Relaxed structures from a DFT study of F on O's site in LaAlO3 (R-3c)

They can include metastable forms and reference structures, such as a clean host or a free molecule. Learned potentials proposed many of the starting structures, and made any amorphous part.

A periodic cell (Al16FLa16O47, charge +1), relaxed in r2SCAN:
80
Lattice="-5.3688 3.0997 8.7405 -5.3688 -3.0997 -8.7405 0 -6.1993 8.7405" pbc="T T T"
La -5.455 -3.1 -5.465
O -5.206 -4.641 -3.292
O -6.788 -2.455 -3.278
O -4.092 -2.195 -3.309
Al -5.363 -3.1 -2.194
La -5.382 -6.2 -1.092
O -6.631 -4.022 -1.108
O -3.946 -3.742 -1.096
La -8.051 -1.557 -1.112
O -5.529 -1.555 -1.085
La -2.682 -1.545 -1.074
Al -2.68 -4.646 0.003
Al -10.733 -0.003 0.007
Al -5.374 0 0.007
O -5.21 -7.751 1.094
O -6.781 -5.565 1.086
O -4.092 -5.295 1.097
O -7.881 -3.119 1.069
La -5.348 -3.12 1.081
O -2.531 -3.097 1.086
O -9.462 -0.899 1.13
O -4.106 -0.908 1.097
O -6.81 -0.614 1.133
O -1.418 -0.642 1.097
Al -8.043 -1.642 2.121
Al -5.363 -6.206 2.184
Al -2.687 -1.558 2.18
O -6.637 -7.107 3.278
O -3.931 -6.873 3.273
La -8.05 -4.671 3.278
O -5.523 -4.651 3.277
La -2.682 -4.628 3.278
O -3.956 -2.456 3.27
O -9.3 -2.439 3.274
O -6.656 -2.154 3.286
O -1.266 -2.203 3.272
F -8.217 -0.007 3.285
La -5.315 0 3.279
O -2.813 -0.007 3.282
Al -2.675 -7.658 4.432
Al -10.73 -3.097 4.369
Al -5.372 -3.095 4.366
O -6.815 0.618 5.429
O -7.902 -6.198 5.459
La -5.38 -6.191 5.47
O -2.51 -6.171 5.473
O -9.463 -4.002 5.463
O -4.099 -4.005 5.46
O -6.782 -3.745 5.466
O -1.409 -3.728 5.475
La -8.055 -1.594 5.515
O -5.212 -1.551 5.46
La -2.688 -1.562 5.476
O -4.107 0.91 5.462
Al -5.376 -0.005 6.547
Al -8.049 -4.658 6.552
Al -2.681 -4.643 6.56
O -9.317 -5.568 7.646
O -3.952 -5.564 7.643
La -5.353 -3.1 7.648
O -6.637 -0.917 7.641
O -3.951 -0.646 7.644
O -6.637 -5.295 7.651
O -1.263 -5.29 7.656
O -8.205 -3.106 7.651
O -2.84 -3.107 7.655
O -5.527 1.541 7.651
Al -2.681 -1.557 8.734
La -8.057 -4.614 9.783
O -5.208 -4.644 9.825
La -2.687 -4.646 9.82
O -6.784 -2.454 9.835
O -4.097 -2.19 9.841
La -5.38 -0.018 9.826
Al -5.372 -3.109 10.928
O -6.656 -4.06 12.003
O -3.955 -3.755 12.019
O -5.526 -1.564 12.031
Al -2.688 -4.646 13.115
La -5.347 -3.087 14.216

A periodic cell (Al40FLa40O119, charge +1), relaxed in r2SCAN:
200
Lattice="-2.6844 -4.6495 13.1107 8.0532 7.7492 8.7405 -13.4219 1.5498 4.3702" pbc="T T T"
Al 0.002 0.003 0.007
La -5.37 0.005 3.274
O -2.824 0.001 3.278
La -0.093 0.002 3.278
O -1.267 2.188 3.277
O 1.439 2.422 3.267
Al -8.062 1.554 4.377
Al -2.696 1.556 4.373
O 1.273 0.895 5.419
O -6.797 0.641 5.464
O -1.424 0.637 5.456
O -9.501 0.945 5.505
O -4.111 0.912 5.459
O -7.893 3.106 5.456
La -5.371 3.108 5.458
O -2.53 3.101 5.462
La -0.019 3.11 5.471
O 2.855 3.126 5.477
Al -0.001 0 6.547
Al -5.368 -0.001 6.552
Al 2.684 4.665 6.565
O -6.643 -0.905 7.643
O -1.267 -0.91 7.645
O -3.952 -0.64 7.645
F -10.904 1.549 7.649
La -2.688 1.549 7.647
La -8.003 1.552 7.648
O -5.525 1.55 7.646
O -0.151 1.554 7.63
O -9.341 3.691 7.633
O -3.952 3.739 7.645
O 1.421 3.737 7.645
O -1.265 4.012 7.643
La 5.367 6.208 7.649
O -9.342 -0.591 7.659
O -6.643 4.007 7.65
O 4.106 4.027 7.655
Al -8.062 -1.54 8.738
Al -2.688 -1.548 8.741
Al -5.367 3.104 8.74
Al -0.001 3.102 8.736
Al -10.729 3.192 8.802
O -1.424 -2.461 9.833
O -4.108 -2.183 9.836
O -13.269 0.001 9.831
O -7.895 -0.001 9.835
La -5.37 -0.001 9.836
O -2.53 0.002 9.831
La -0.008 0.001 9.83
O -9.502 2.161 9.792
O -4.11 2.189 9.83
O 1.26 2.184 9.828
O -6.797 2.464 9.83
O -1.422 2.459 9.825
La -2.686 4.649 9.829
La -8.03 4.665 9.843
O -5.217 4.654 9.828
O 0.159 4.653 9.827
La 2.677 4.651 9.832
O -1.426 6.842 9.835
O 3.944 6.84 9.834
O 1.257 7.123 9.845
O 6.632 7.115 9.84
La -10.744 -0.041 9.888
Al -2.688 1.55 10.921
Al -8.063 1.55 10.917
Al 2.681 1.551 10.927
Al -5.365 6.202 10.928
Al -0.006 6.199 10.926
Al 5.358 6.195 10.922
O -3.951 -3.743 12.017
O -5.529 -1.55 12.019
O -0.163 -1.556 12.027
O -10.902 -1.541 12.009
La -8.049 -1.549 12.022
La -2.697 -1.547 12.013
O -9.324 0.638 12.011
O -3.954 0.636 12.013
O 1.417 0.636 12.014
O -12.002 0.915 12.014
O -6.639 0.917 12.019
O -1.267 0.91 12.016
La -10.745 3.099 12.042
O -8.232 3.104 12
La -5.369 3.097 12.016
O -2.847 3.094 12.012
La -0.003 3.099 12.012
O 2.521 3.1 12.017
O -6.634 5.286 12.015
O -1.264 5.275 12.008
O 4.103 5.288 12.017
O -3.946 5.558 12.013
O 1.417 5.566 12.021
O -5.516 7.744 12.04
O -0.18 7.747 12.037
La -2.689 7.751 11.992
Al -10.742 0.002 13.118
Al -5.373 0.004 13.111
Al -0.003 0.009 13.107
Al -2.684 4.638 13.099
Al 2.684 4.648 13.108
Al -8.061 4.652 13.107
La -10.739 -3.097 14.205
O -7.895 -3.096 14.2
La -5.378 -3.092 14.195
O -2.533 -3.095 14.199
O -9.478 -0.91 14.201
O -4.106 -0.907 14.205
O -12.163 -0.633 14.204
O -6.792 -0.636 14.203
O -1.419 -0.641 14.206
La -2.69 1.548 14.198
O 0.156 1.549 14.205
O -10.579 1.553 14.2
La -8.053 1.552 14.202
O -5.213 1.552 14.2
La 2.681 1.553 14.201
O -6.794 3.739 14.195
O -1.425 3.728 14.195
O 3.946 3.74 14.201
O -9.479 4.013 14.2
O -4.108 4.011 14.199
O 1.261 4.013 14.203
O -7.892 6.2 14.203
La -5.384 6.192 14.195
O -2.515 6.18 14.183
La 0.023 6.186 14.19
O 2.836 6.2 14.202
La 5.358 6.189 14.211
O -4.095 8.41 14.248
Al -2.676 7.66 15.232
Al -2.682 -1.554 15.296
Al -13.425 -1.549 15.288
Al -8.056 -1.549 15.294
Al -5.371 3.101 15.29
Al -0.006 3.104 15.291
O -14.686 -2.464 16.39
O -9.322 -2.466 16.384
O -12.007 -2.186 16.392
O -6.636 -2.187 16.388
La -10.733 0.007 16.388
O -8.216 0 16.389
La -5.37 0.006 16.384
O -2.831 -0.012 16.396
La -0.008 0.023 16.382
O -6.634 2.194 16.385
O -1.269 2.194 16.388
O -9.32 2.463 16.389
O -3.95 2.455 16.385
O 1.411 2.464 16.39
La -8.054 4.648 16.389
La -2.689 4.628 16.393
O 5.206 4.648 16.39
O -5.516 4.661 16.378
O -0.175 4.666 16.378
La 2.68 4.65 16.39
O -3.93 6.875 16.395
O -6.633 7.112 16.386
Al -2.687 1.547 17.483
Al -8.056 1.554 17.48
Al 2.677 1.553 17.483
Al -5.367 6.205 17.479
La -13.427 -1.506 18.517
O -12.16 0.642 18.574
O -6.793 0.64 18.57
O -1.424 0.641 18.577
O -9.477 0.919 18.581
O -4.108 0.91 18.573
O 1.26 0.93 18.584
O -7.896 3.102 18.571
La -5.375 3.1 18.572
O -2.531 3.102 18.57
La -0.004 3.105 18.576
O 2.843 3.107 18.567
O -4.103 5.293 18.567
O 1.26 5.289 18.567
O -6.791 5.56 18.572
O -1.423 5.561 18.574
Al -10.745 -0.005 19.668
Al -5.375 0.003 19.665
Al -8.059 4.647 19.665
Al -2.689 4.643 19.668
Al 2.681 4.65 19.662
O -10.916 1.535 20.774
La -8.056 1.552 20.754
O -5.533 1.551 20.758
La -2.69 1.553 20.762
O -0.17 1.556 20.767
O -9.326 3.729 20.752
O -3.954 3.74 20.755
O 1.416 3.74 20.755
O -6.639 4.012 20.759
O -1.27 4.016 20.762
La -5.382 6.197 20.758
Al -5.373 3.101 21.847
Al -0.006 3.103 21.853
O -6.791 2.468 22.948
La -8.061 4.65 22.942
O -5.212 4.652 22.942
O -9.474 2.198 22.951

A periodic cell (Al16FLa16O47, charge +1), relaxed in HSE06:
80
Lattice="-5.3688 3.0997 8.7405 -5.3688 -3.0997 -8.7405 0 -6.1993 8.7405" pbc="T T T"
La -5.465 -3.101 -5.464
O -5.179 -4.637 -3.298
O -6.798 -2.473 -3.278
O -4.102 -2.167 -3.303
Al -5.363 -3.102 -2.194
La -5.385 -6.201 -1.092
O -6.623 -4.046 -1.112
O -3.936 -3.723 -1.094
La -8.051 -1.556 -1.114
O -5.554 -1.56 -1.082
La -2.682 -1.544 -1.073
Al -2.681 -4.645 0.003
Al -10.732 -0.002 0.008
Al -5.375 -0.001 0.006
O -5.182 -7.748 1.091
O -6.79 -5.583 1.087
O -4.101 -5.271 1.102
O -7.85 -3.117 1.062
La -5.346 -3.12 1.079
O -2.506 -3.092 1.081
O -9.472 -0.92 1.13
O -4.118 -0.927 1.095
O -6.822 -0.592 1.135
O -1.427 -0.617 1.103
Al -8.041 -1.647 2.119
Al -5.361 -6.206 2.186
Al -2.688 -1.558 2.18
O -6.629 -7.129 3.274
O -3.918 -6.852 3.276
La -8.05 -4.671 3.278
O -5.549 -4.654 3.281
La -2.682 -4.628 3.277
O -9.289 -2.468 3.268
O -3.949 -2.48 3.264
O -1.258 -2.186 3.272
O -6.646 -2.138 3.285
F -8.248 -0.013 3.289
La -5.319 -0.001 3.278
O -2.834 -0.01 3.287
Al -2.672 -7.656 4.436
Al -10.731 -3.096 4.369
Al -5.372 -3.095 4.369
O -6.825 0.6 5.432
O -7.876 -6.194 5.455
La -5.379 -6.191 5.47
O -2.481 -6.168 5.468
O -9.472 -4.019 5.463
O -4.109 -4.026 5.459
O -6.79 -3.724 5.472
O -1.42 -3.704 5.479
La -8.053 -1.597 5.52
La -2.689 -1.563 5.479
O -5.185 -1.546 5.456
O -4.117 0.936 5.468
Al -5.374 -0.004 6.549
Al -8.05 -4.658 6.553
Al -2.681 -4.644 6.561
O -9.307 -5.593 7.64
O -3.942 -5.591 7.637
O -6.626 -5.278 7.649
La -5.352 -3.101 7.648
O -6.627 -0.94 7.638
O -3.938 -0.627 7.646
O -1.253 -5.273 7.656
O -8.231 -3.109 7.655
O -2.868 -3.111 7.658
O -5.553 1.539 7.656
Al -2.681 -1.56 8.734
La -8.054 -4.611 9.779
O -5.184 -4.64 9.819
La -2.688 -4.643 9.817
O -6.792 -2.469 9.833
O -4.108 -2.163 9.847
La -5.378 -0.015 9.825
Al -5.372 -3.109 10.927
O -6.648 -4.083 11.999
O -3.946 -3.736 12.02
O -5.551 -1.567 12.035
Al -2.688 -4.645 13.115
La -5.345 -3.085 14.216

A periodic cell (Al16FLa16O47, net moment 1 μB), relaxed in HSE06:
80
Lattice="-5.3688 3.0997 8.7405 -5.3688 -3.0997 -8.7405 0 -6.1993 8.7405" pbc="T T T"
La -5.443 -3.103 -5.464
O -4.161 -2.225 -3.419
O -5.345 -4.635 -3.301
O -6.855 -2.408 -3.164
Al -5.364 -3.102 -2.194
O -3.876 -3.784 -1.212
La -5.383 -6.203 -1.094
La -8.049 -1.557 -1.112
O -5.396 -1.563 -1.077
La -2.68 -1.545 -1.075
O -6.561 -3.99 -0.997
Al -2.683 -4.645 0.003
Al -10.733 -0.001 0.006
Al -5.373 0.001 0.004
O -4.165 -5.323 0.988
O -1.486 -0.667 0.995
O -6.884 -0.642 1.02
O -5.349 -7.735 1.07
O -8.03 -3.108 1.051
La -5.357 -3.114 1.082
O -2.662 -3.086 1.07
O -6.855 -5.513 1.212
O -4.173 -0.866 1.208
O -9.532 -0.846 1.256
Al -8.051 -1.642 2.119
Al -5.361 -6.206 2.184
Al -2.684 -1.558 2.179
O -3.852 -6.929 3.144
O -1.192 -2.252 3.148
O -6.574 -2.203 3.154
La -8.05 -4.67 3.277
O -5.381 -4.663 3.292
La -2.681 -4.629 3.277
F -8.073 -0.02 3.3
La -5.292 -0.003 3.276
O -2.697 -0.017 3.296
O -6.565 -7.075 3.383
O -9.219 -2.406 3.389
O -3.88 -2.429 3.377
Al -8.053 -7.744 4.373
Al -2.682 -7.659 4.431
Al -10.731 -3.096 4.369
Al -5.37 -3.095 4.367
O -8.032 -6.187 5.441
O -6.857 -3.774 5.353
O -1.486 -3.76 5.36
O -5.348 -1.536 5.44
O -4.174 0.889 5.363
La -5.38 -6.185 5.471
O -2.66 -6.161 5.453
La -8.053 -1.601 5.525
La -2.686 -1.562 5.474
O -9.535 -3.953 5.584
O -4.175 -3.955 5.584
O -6.885 0.667 5.555
Al -5.373 -0.004 6.549
Al -8.052 -4.658 6.55
Al -2.682 -4.644 6.558
O -6.568 -5.34 7.53
O -1.192 -5.342 7.529
O -3.879 -0.696 7.522
La -5.348 -3.102 7.647
O -9.246 -5.543 7.747
O -8.072 -3.113 7.662
O -2.703 -3.117 7.668
O -6.567 -0.889 7.745
O -5.394 1.529 7.673
O -3.878 -5.536 7.75
Al -2.682 -1.559 8.733
O -4.173 -2.218 9.73
La -8.055 -4.608 9.773
O -5.345 -4.634 9.807
La -2.688 -4.642 9.815
La -5.381 -0.016 9.82
O -6.857 -2.405 9.956
Al -5.37 -3.109 10.925
O -3.88 -3.801 11.897
O -5.383 -1.572 12.042
O -6.575 -4.034 12.116
La -5.357 -3.085 14.211

A periodic cell (Al16FLa16O47, charge +1), relaxed in DD-RSH-CAM:
80
Lattice="-5.3688 3.0997 8.7405 -5.3688 -3.0997 -8.7405 0 -6.1993 8.7405" pbc="T T T"
La -5.465 -3.099 -5.464
O -5.189 -4.638 -3.297
O -6.794 -2.466 -3.278
O -4.097 -2.174 -3.303
Al -5.363 -3.102 -2.193
La -5.385 -6.2 -1.092
O -6.627 -4.039 -1.111
O -3.94 -3.729 -1.094
La -8.051 -1.558 -1.115
O -5.546 -1.559 -1.083
La -2.682 -1.543 -1.072
Al -2.68 -4.645 0.003
Al -10.732 -0.001 0.008
Al -5.375 -0.001 0.006
O -5.19 -7.748 1.092
O -6.786 -5.577 1.087
O -4.097 -5.278 1.101
O -7.86 -3.117 1.063
La -5.348 -3.121 1.078
O -2.515 -3.093 1.083
O -9.467 -0.915 1.129
O -4.114 -0.921 1.095
O -6.819 -0.601 1.134
O -1.423 -0.626 1.102
Al -8.042 -1.649 2.117
Al -5.361 -6.207 2.186
Al -2.689 -1.557 2.18
O -6.632 -7.12 3.275
O -3.921 -6.859 3.277
La -8.049 -4.671 3.276
O -5.54 -4.653 3.28
La -2.682 -4.629 3.277
O -9.293 -2.46 3.268
O -3.952 -2.473 3.265
O -1.262 -2.193 3.272
O -6.65 -2.144 3.283
F -8.24 -0.012 3.287
La -5.318 -0.001 3.279
O -2.826 -0.009 3.286
Al -2.673 -7.654 4.437
Al -10.731 -3.096 4.37
Al -5.372 -3.094 4.369
O -6.822 0.608 5.432
O -7.885 -6.195 5.456
La -5.378 -6.192 5.47
O -2.491 -6.169 5.47
O -9.469 -4.013 5.463
O -4.105 -4.018 5.459
O -6.787 -3.732 5.47
O -1.416 -3.711 5.478
La -8.053 -1.598 5.52
La -2.691 -1.562 5.479
O -5.194 -1.547 5.457
O -4.113 0.929 5.467
Al -5.373 -0.005 6.549
Al -8.05 -4.658 6.552
Al -2.681 -4.644 6.56
O -9.311 -5.585 7.641
O -3.946 -5.582 7.639
O -6.63 -5.284 7.649
La -5.352 -3.099 7.647
O -6.631 -0.931 7.639
O -3.942 -0.634 7.646
O -1.256 -5.279 7.656
O -8.222 -3.108 7.655
O -2.858 -3.11 7.657
O -5.544 1.539 7.655
Al -2.68 -1.56 8.735
La -8.055 -4.61 9.779
O -5.193 -4.641 9.82
La -2.687 -4.644 9.817
O -6.789 -2.463 9.833
O -4.103 -2.172 9.845
La -5.378 -0.017 9.824
Al -5.372 -3.109 10.927
O -6.652 -4.076 12.002
O -3.95 -3.743 12.02
O -5.542 -1.566 12.033
Al -2.688 -4.645 13.115
La -5.347 -3.086 14.216

A periodic cell (Al16FLa16O47, net moment 1 μB), relaxed in DD-RSH-CAM:
80
Lattice="-5.3688 3.0997 8.7405 -5.3688 -3.0997 -8.7405 0 -6.1993 8.7405" pbc="T T T"
La -5.445 -3.101 -5.467
O -4.153 -2.251 -3.431
O -5.346 -4.659 -3.269
O -6.849 -2.426 -3.184
Al -5.364 -3.102 -2.195
O -3.882 -3.769 -1.194
La -5.382 -6.199 -1.097
La -8.048 -1.554 -1.114
O -5.394 -1.54 -1.11
La -2.679 -1.543 -1.075
O -6.568 -3.964 -0.988
Al -2.684 -4.644 0.002
Al -10.733 -0.001 0.006
Al -5.373 0.001 0.004
O -4.159 -5.346 0.979
O -6.879 -0.67 1.008
O -1.479 -0.691 0.987
O -5.344 -7.76 1.104
O -8.029 -3.133 1.087
La -5.356 -3.118 1.084
O -2.663 -3.107 1.1
O -6.848 -5.532 1.19
O -9.525 -0.868 1.233
O -4.168 -0.882 1.189
Al -8.051 -1.645 2.119
Al -5.362 -6.206 2.183
Al -2.685 -1.558 2.179
O -3.857 -6.907 3.166
O -6.583 -2.182 3.175
O -1.199 -2.233 3.169
La -8.05 -4.67 3.276
O -5.384 -4.639 3.261
La -2.679 -4.626 3.275
F -8.076 0.007 3.264
La -5.291 0.001 3.275
O -2.698 0.006 3.265
O -6.569 -7.053 3.392
O -9.227 -2.378 3.396
O -3.887 -2.404 3.386
Al -8.052 -7.745 4.374
Al -2.682 -7.658 4.433
Al -10.731 -3.096 4.369
Al -5.37 -3.094 4.368
O -6.851 -3.796 5.345
O -1.479 -3.786 5.352
O -4.167 0.865 5.354
O -8.031 -6.208 5.471
La -5.382 -6.19 5.473
O -2.66 -6.188 5.49
La -8.054 -1.6 5.522
O -5.346 -1.56 5.473
La -2.686 -1.564 5.475
O -6.877 0.65 5.53
O -9.528 -3.969 5.563
O -4.167 -3.974 5.564
Al -8.052 -4.658 6.55
Al -5.372 -0.005 6.549
Al -2.682 -4.645 6.558
O -6.573 -5.324 7.548
O -3.886 -0.678 7.545
O -1.199 -5.323 7.551
O -8.071 -3.096 7.639
La -5.348 -3.099 7.643
O -2.704 -3.095 7.636
O -5.396 1.551 7.64
O -9.253 -5.52 7.754
O -3.886 -5.509 7.76
O -6.574 -0.864 7.754
Al -2.682 -1.559 8.734
O -4.166 -2.245 9.72
O -5.347 -4.657 9.841
La -8.056 -4.606 9.77
La -2.687 -4.644 9.819
La -5.385 -0.019 9.825
O -6.849 -2.42 9.936
Al -5.37 -3.109 10.925
O -3.886 -3.785 11.917
O -5.381 -1.547 12.01
O -6.582 -4.006 12.127
La -5.358 -3.087 14.213
